Calculated properties

crystal	space group	system	measured	method	remark	result
Re1 S1 Se1	P-3m1	biaxially strained by +2% in the (0001) plane	unstrained Re1 S1 Se1 (alloy, P-1): optical gap 1.39 eV (exciton peak in optical absorption)	PBE+D3(BJ)	-	calculated bandgap energy 0.00 eV
ordered Hf0.25Ti0.75O2	C2/m	-	-	optB86b-vdW	-	calculated bandgap energy 1.90 eV
Al2 In1 N4 Sc1	Cmmm	-	-	DFT (PBEsol)	-	energy relative to the ordered P2/m structure 117.5 meV per atom
Mo2 S3 Te5 W2	Pm	under uniaxial strain of -1.5% in the [100] direction	-	PET-MAD-S 1.6+D3(BJ) (machine-learned potential)	-	ΔE vs. the undeformed cell 2.047 meV per atom; σ (uniaxial, tension positive) -1.898 GPa
Ag6 I2 S1 Te1	C2	under uniaxial strain of -2.25% in the [001] direction	-	DFT (PBE)	-	electron effective mass 0.09 m_e
AuCd	Pm-3m	on the lattice of AuZn	-	BLYP	doubtful	average vF 16.27 10⁵ m/s
C1 Hf1	P6_3mc	-	-	PBE0@PBE	-	calculated smallest direct gap 2.234 eV
As1 Ga3 Sb2	I-4m2	biaxially strained by -3% in the (001) plane	-	DFT-LDA	-	mean in-plane stress (negative in compression) -3.352 GPa
As1 Ga2 In1 Sb2	P3m1	at a pressure of 6 GPa	-	DFT (PBEsol)	doubtful: the gap is so narrow that the bands may be inverted	electron effective mass 0.03 m_e
Li1 O4 Rb1 S1	P6_3	-	Li1 O4 Rb1 S1 (P21/c): volume 15.01 Å³/atom (diffraction)	MACE-MPA-0 (machine-learned potential)	-	volume per atom 15.8 Å³/atom
Al1 B1 N3 Y1	P3m1	-	-	r2SCAN meta-GGA	-	lowest zone-center optical phonon frequency (negative if imaginary) -241.5 cm⁻¹
PbBi2RuO6	Pmm2	at 12 GPa	-	DFT (PBEsol)	-	density of electronic states g(E) within roughly 0.2 eV on either side of the Fermi level 0.340 states/eV per atom
Al1 Ga2 In1 Se4	P3m1	biaxially strained by +2% in the (0001) plane	-	DFT-LDA	doubtful: the gap is so narrow that the bands may be inverted	reciprocal of the direction-averaged inverse hole effective mass 0.114 m_e
C7 Eu3 Re1	Cmcm	-	-	PBE+U	-	a-axis length 3.840 Å; unit-cell parameter b 13.30 Å; length of lattice vector c 13.15 Å
B2 Mn1	P6/mmm	biaxially strained by -1.6% in the (0001) plane	unstrained B2 Mn1 (P6/mmm): ordered moment 2.6 μB (for Mn, 77 K)	DFT (PBEsol)	-	density of electronic states g(E) within roughly 0.4 eV on either side of the Fermi level 0.270 states/eV per atom; maximum spin magnetic moment on a single atom 2.070 μB; ΔE vs. the undeformed cell 7.540 meV per atom; mean in-plane stress (negative in compression) -9.842 GPa
Al1 B1 P2	P-4m2	-	-	r2SCAN meta-GGA	-	volume per atom 15.9 Å³/atom
Co1 Mo1 Nb1 Ru1	Pmmm	biaxially strained by +2.4% in the (001) plane	-	DFT (PBE)	-	density of electronic states g(E) within roughly 0.2 eV on either side of the Fermi level 1.182 states/eV per atom; average vF 4.074 10⁵ m/s; mean in-plane stress (negative in compression) 3.755 GPa
Cd1 S2 Se2 Zn3	P3m1	biaxially strained by -2.4% in the (0001) plane	-	Stillinger-Weber (force field)	-	volume per atom 21.7 Å³/atom
KBr	Fm-3m	on the lattice of KI	unstrained KBr (Fm-3m): bulk modulus 15.4 GPa (298 K, compressibility)	SevenNet-0 (machine-learned potential)	-	bulk modulus B0 4 GPa
Ge1 N2 Zn1	P3m1	-	-	revPBE	-	lowest zone-center optical phonon frequency (negative if imaginary) 115.6 cm⁻¹
GaNbO4	C2/m	+1.5% biaxial strain in the (010) plane	-	HSE06@PBE	-	calculated smallest direct gap 5.843 eV
Ag1 Co1 Mo3 Nb3	R3	biaxially strained by +1.5% in the (0001) plane	-	DFT (PBE)	-	(0001) out-of-plane strain -1.794 %
ordered MnSn0.5Si0.5	P-6m2	-	-	PET-OMat-S (machine-learned potential)	-	bulk modulus B0 132 GPa
ordered PbS0.25Se0.75	P-6m2	-	-	r²SCANh	-	calculated bandgap energy 1.92 eV
Mg1 O1	-	-	volume 9.35 Å³/atom (300 K, diffraction)	r2SCAN meta-GGA	-	volume per atom 9.2 Å³/atom
Al2 C2 Nb3 Zr1	P3m1	at a pressure of 3 GPa	-	r2SCAN meta-GGA	-	volumetric strain -1.694 %
ordered Hf0.5Zr0.5S2	P-3m1	at a pressure of 1 GPa	-	PBE+D3(BJ)	-	a-axis length 3.600 Å; length of lattice vector c 11.28 Å; mass density 5.221 g/cm³; average nearest-neighbor distance ⟨dNN⟩ 2.540 Å; minimum first-shell distance around S 2.533 Å; largest S–ligand distance in the first coordination shell 2.547 Å
AlGaN2	P3m1	-2% biaxial strain in the (11-20) plane	-	r²SCAN+rVV10	-	volume per atom 10.6 Å³/atom
Mo1 Re1 Te4	P-6m2	-	-	rev-vdW-DF2	-	magnetic moment 0.07 μB/atom
Cr2 O4 Zn1	Fd-3m	biaxially strained by +1.2% in the (001) plane	-	r2SCAN meta-GGA	not the ground state	maximum spin magnetic moment on a single atom 2.453 μB; ΔE vs. the undeformed cell 2.479 meV per atom; mean in-plane stress (negative in compression) 3.174 GPa
O10 Sn3 Ti2	Cmmm	+4.5% [001]/[010] shear strain	-	DFT (PBE)	-	reciprocal of the direction-averaged inverse hole effective mass 1.759 m_e; ΔE vs. the undeformed cell 6.497 meV per atom; shearing stress (τ) 3.946 GPa
Er1 Nb1	P-6m2	-	-	r²SCAN+D3(BJ)	-	magnetic moment 1.41 μB/atom